| Compound | Symmetry | System | Theory | Remark | Volume [Å³ per atom] | experiment |
|---|---|---|---|---|---|---|
| FrCsKLaI6 | F-43m | - | r²SCAN | - | 54.5 | - |
| Hf3GeO8 | P-43m | - | PET-OMAD-S+D3(BJ) (machine-learned potential) | - | 10.4 | - |
| InZnAgZr | Cmm2 | - | SOGGA | - | 18.1 | - |
| hexagonal diamond Si | P63/mmc | +1% biaxial strain in the (11-20) plane | r²SCAN | - | 20.5 | unstrained Si (Fd-3m): volume 20.02 Å³/atom (diffraction) |
| Sc2RbCsO4 | P-6m2 | - | r²SCAN | - | 15.4 | - |
| Rh3Nb2W | P4/mmm | - | SevenNet-l3i5 (machine-learned potential) | - | 15.8 | - |
| Ge3STe2 | Cm | - | BEEF-vdW | - | 27.8 | - |
| SnGeO4 | Cmmm | +1.5% biaxial strain in the (001) plane | PET-OMat-S+D3(BJ) (machine-learned potential) | - | 11.2 | - |
| In5P2As3 | Cm | at 1.5 GPa | GFN1-xTB (tight binding) | - | 26.8 | - |
| SnAg2F6 | P-31m | - | PET-MAD-S 1.6 (machine-learned potential) | - | 15.4 | - |
| HfCdF6 | Fm-3m | - | HSE | - | 18.9 | - |
| BaSeI | C2/m | - | BEEF-vdW | - | 41.4 | - |
| Hg3MgO4 | Cmmm | - | HSE | - | 13.3 | - |
| MoNb7Al4 | I4/mmm | - | GGA-PBEsol | - | 16.6 | - |
| GaInZn2Ag4 | Cmmm | - | PET-MAD-S 1.6 (machine-learned potential) | - | 17.1 | - |
| Al4BSb5 | R3m | - | WC | - | 27.5 | - |
| Cu4TiAgPt4 | Pmmm | biaxial ε_∥ = -3%, (100) plane | EAM (force field) | doubtful: it relaxed to a cell whose proportions differ from the given one's by over 8% | 13.5 | - |
| AlCu3 | P4/mmm | - | rSCAN | - | 12.1 | - |
| GaInCu2Se2S2 | Fmm2 | -0.75% strain applied along the [010] axis | r²SCAN | - | 21.4 | - |
| Zn3CdO4 | R-3m | - | GGA-PBEsol | - | 10.5 | - |
| PdVSi2 | P4/mmm | - | PET-OMAD-S (machine-learned potential) | - | 13.1 | - |
| Al3GaSb3As | Pmm2 | biaxial ε_∥ = -0.75%, (100) plane | revTPSS | - | 27.4 | - |
| MoWNbC3 | Cm | - | r²SCAN | - | 10.8 | - |
| Cd3MgSe2Te2 | Amm2 | - | r²SCAN | - | 31.4 | - |